Computed values

CaMgF4 (C2/c), (110) surface, 9.6 Å film / HISS / electron affinity: 0.8 eV
Cu2I4BrCl (Pm) / SevenNet-l3i5 (machine-learned potential) / transverse speed of sound in a polycrystal: 1.012 km/s / elastic Debye temperature: 105.0 K
monoclinic InGa$_{2}$AsSb$_{2}$(010) surface (Cm), 6.5 Å film / HSE06 / ionization potential: 5.0 eV
Ta4MoRuC2N4 (Cm) / r2SCAN / formation energy: -0.6 eV/atom
monoclinic Ti$_{3}$Si$_{5}$Ge (C2) / r2SCAN / mean distance from Si to its 10 nearest neighbours: 2.675 Å / mean distance from Ge to its 10 nearest neighbours: 2.688 Å
Mg$_{2}$AuAg, slab cut parallel to the (110) plane, about 9 Å thick, with Pd for the outermost Ag / r2SCAN / computed band gap: 0.0 eV
monoclinic HfZrGe$_{2}$O$_{8}$ (Pm), Ge$_{Hf}^{×}$, 48-atom cell / HSE06 / computed widest gap near the Fermi level: 3.689 eV / computed gap between filled and empty levels: 3.689 eV
Ag9Cu (P4/mmm) / r2SCAN / lattice constant a: 2.903 Å / lattice constant c: 19.84 Å / density: 10.27 g/cm³ / mean distance to the nearest neighbour: 2.833 Å / shortest distance between two atoms: 2.679 Å
RhNiSi4 (R-3m) / HSE06 / density of states within about 0.2 eV of the Fermi level: 0.148 states/eV per atom
double perovskite Cs2NaSbCl6 (Fm-3m, No. 225), neutral vacancy on the Cl sublattice, 40 atoms per supercell, pure elements as reference / r2SCAN+D3(BJ)-ATM / formation energy: 3.0 eV
ZrMo2O8 (C2/m), Hf substituting for Zr, 1 in 4 / r2SCAN (remark: doubtful: the cells may differ in a second way, such as a distortion that only some of them made, so their differences needn't come from the stated change) / computed widest gap near the Fermi level: 3.644 eV / computed gap between filled and empty levels: 3.644 eV
monoclinic tantalum dioxide(010) surface (P2$_{1}$/c), 9.6 Å film / optB88-vdW / computed smallest direct gap: 0.697 eV [measured: TaO2 (P42/mnm): band gap = 0.3 eV (film, spectroscopic ellipsometry)]
Zn2Ge3O8 (C2/m), (100) surface, 14.4 Å film / rigid-ion Morse (force field) / surface energy: 0.9 J/m2
rhombohedral LaMnAl$_{3}$ (R-3m) / PBEsol+DMFT / largest lasting moment of a d shell in the paramagnet: 0.254 μB / largest instantaneous moment of a d shell: 1.855 μB
tetragonal ZrTi$_{2}$Nb$_{2}$N$_{5}$(110) surface (I4mm), 8.7 Å film / PBEsol / surface energy: 1.4 J/m2
rhombohedral LiLa$_{2}$FeO$_{6}$ (R-3) / OFR2 (remark: not the ground state) / computed widest gap near the Fermi level: 0.759 eV / computed gap between filled and empty levels: 0.759 eV
orthorhombic Sr$_{2}$WO$_{4}$ (Fmmm) / PBEsol / density of states within about 0.4 eV of the Fermi level: 0.344 states/eV per atom
tetragonal Ag$_{8}$Al(100) surface (I4/mmm), 4.3 Å film / HSE06 / computed band gap: 0.0 eV
Ca6PdAu5 (C2/m), Zr substituting for Ca (next to 6 Au and 2 Pd), 1 in 18 / PBEsol / substitution energy: 0.2 eV
La3Pt2CuIn3 (P-62m) / PBEsol / density of states within about 0.4 eV of the Fermi level: 0.581 states/eV per atom
2H-CrS2 (P63/mmc), Bi substituting for Cr, 1 in 8 / PBEsol+DMFT / largest lasting moment of a d shell in the paramagnet: 0.907 μB / largest instantaneous moment of a d shell: 2.177 μB
orthorhombic LaPtAu$_{3}$ (Imm2) / r2SCAN / density of states within about 0.4 eV of the Fermi level: 0.386 states/eV per atom / shear modulus (Hill average): 14.14 GPa / Young's modulus (Hill average): 40.75 GPa / highest zone-centre vibration of the computed cell: 181.2 cm⁻¹ / Poisson's ratio (Hill average): 0.441 / longitudinal speed of sound in a polycrystal: 3.039 km/s
La6ZnIn (I4/mmm) / SevenNet-l3i5 (machine-learned potential) (remark: doubtful: it relaxed to a cell whose proportions differ from the given one's by over 8%) / shear modulus (Hill average): 7.13 GPa / Young's modulus (Hill average): 20.08 GPa / elastic constant C11: 48.16 GPa / elastic constant C12: 28.20 GPa / elastic constant C13: 32.86 GPa / elastic constant C33: 41.95 GPa
BaTeI (C2/m) / HSE06 / computed widest gap near the Fermi level: 1.748 eV / computed gap between filled and empty levels: 1.748 eV
Ge2SSe (Pmc21), sheet, 3 layers / LDA / hole mass (harmonic mean over directions): 0.218 m_e
cubic Ba$_{2}$MgSbO$_{6}$ (Fm-3m), N$_{i}^{×}$, 30-atom cell, from the pure elements / mBEEF (remark: doubtful: it includes the strain energy of another functional's geometry) / formation energy: 1.1 eV
delafossite copper gallium oxide (R-3m), Sb$_{Ga}$, 25% Sb / r2SCAN+rVV10 / computed widest gap near the Fermi level: 1.211 eV / computed gap between filled and empty levels: 1.211 eV [measured: undoped CuGaO2 (R-3m): band gap = 2.55 eV (powder, optical absorption)]
cubic V$_{6}$IrAu (Pm-3), Ir$_{Au}^{×}$, 32-atom cell / LDA / density of states within about 0.4 eV of the Fermi level: 1.044 states/eV per atom
monoclinic In$_{4}$Bi (C2/m) / PBEsol+D3(BJ) (remark: doubtful: it includes the strain energy of another functional's geometry) / formation energy: 0.0 eV/atom
rhombohedral GaAl$_{2}$B$_{2}$As$_{5}$ (R3m) / PBEsol / elastic constant C33: 203.9 GPa / elastic constant C44: 43.55 GPa / Poisson's ratio (Hill average): 0.248 / Vickers hardness (empirical estimate): 7.875 GPa / longitudinal speed of sound in a polycrystal: 5.847 km/s / transverse speed of sound in a polycrystal: 3.385 km/s
triclinic MgCu$_{2}$Zn$_{10}$ (P-1), Pt$_{Cu}$ (site 2 of 2), 1 in 4 / HSE06 / substitution energy: -1.6 eV
cubic MgInGa$_{4}$O$_{8}$ (F-43m) / r2SCAN / reflectance at 589 nm: 5.548 % / refractive index at 589 nm: 1.008 / extinction coefficient at 589 nm: 0.487 / refractive index at 193 nm: 2.326 / extinction coefficient at 193 nm: 0.403